First-principles data

[r²SCAN+D3(BJ)] Pt4 S1 Se9 V1 (#156), Te_Se (site 8 of 9), 1 in 27 (remark: doubtful: the cells may differ in a second way, such as a distortion that only some of them made, so their differences needn't come from the stated change): average DOS within approximately ±0.4 eV of the Fermi level = 0.240 states/eV per atom, spin polarization P close to the Fermi level = 44.70 %, total magnetization of the cell = 4 μ_B, largest local magnetic moment (spin contribution) = 1.612 μ_B
[GAM] Ir1 La2 Pd3 Sn4 (#21), Ni_Pd (4-fold site), 1 in 9 (remark: doubtful: it includes the strain energy of another functional's geometry): ΔE_sub = 0.61 eV
[RS-DDH] S1 Se1 Zr1 (#156): calculated maximum gap around the Fermi energy = 0.822 eV, calculated HOMO-LUMO gap = 0.822 eV; vs lab value: S1 Se1 Zr1 (alloy, P-3m1): band gap 1.32 eV (optical absorption)
[PET-OMat-S (machine-learned potential)] P2 Pd7 Sn1 (#69), (110) surface, 4.0 Å film: surface formation energy = 1.06 J m-2